DFT results

Formula, Space group, Method, Volume [Å³/atom], experiment
LiEuPSe4, Ama2, BEEF-vdW, 27.2, -
famatinite-type Cu3SbSe4, -, r²SCAN, 22.7, volume 22.59 Å³/atom (diffraction)
SiI4, Pa-3, optB86b-vdW, 41.1, volume 42.98 Å³/atom (diffraction)
LaRu4Sb12, Im-3, r²SCAN0, 23.2, -
ferberite (FeWO4), -, vdW-DF2, 11.8, volume 11.13 Å³/atom (diffraction)
bertrandite (Be4Si2O7(OH)2), -, rev-vdW-DF2, 8.9, volume 8.94 Å³/atom (diffraction)
CdCl2-type NiI2, -, vdW-DF-cx, 27.3, -
γ-Si3N4, Fd-3m, SCAN, 8.2, "Si3N4 (P63/m): volume 10.39 Å³/atom (200 K, diffraction)"
CsLiSO4, Pnma, PBE+D3, 16.3, volume 16.19 Å³/atom (diffraction)
P-phase NaNbO3, -, optB86b-vdW, 11.9, volume 11.92 Å³/atom (diffraction)
ordered In0.5Al0.5P, I-42d, SCAN, 22.8, -
V6O13, C2/m, LDA, 10.8, volume 11.49 Å³/atom (diffraction)
vacancy-ordered double perovskite Rb2TeBr6, -, r²SCAN, 35.6, -
Cr23C6, Fm-3m, r²SCAN0, 12.4, volume 10.41 Å³/atom (diffraction)
ZrTe3O8, Ia-3, r²SCAN+rVV10, 14.8, "volume 15.06 Å³/atom (293 K, diffraction)"
FeGa3, P4_2/mnm, "PET-OMat (a learned potential that was trained on PBE), at its own relaxed structure and not DFT's", 16.1, volume 16.12 Å³/atom (diffraction)
yellow-phase CsSnI3, Pnma, r²SCAN, 45.5, "volume 43.59 Å³/atom (300 K, diffraction)"
diaspore (AlO(OH)), Pnma, PBE+D3, 7.4, volume 7.38 Å³/atom (diffraction)
Pd2In3, P-3m1, r²SCAN+D3, 19.6, -
Li3N, P6/mmm, PBEsol, 10.8, volume 11.36 Å³/atom (diffraction)
YbIn3, Pm-3m, PBE0, 25.5, volume 24.60 Å³/atom (diffraction)
B1 CeS, -, r²SCAN+rVV10, 24.1, volume 24.11 Å³/atom (diffraction)
InSb2Se4Br, C2/m, vdW-DF-cx, 27.1, "volume 27.35 Å³/atom (293 K, diffraction)"
defect chalcopyrite HgIn2Te4, -, HSE06, 36.1, volume 33.81 Å³/atom (diffraction)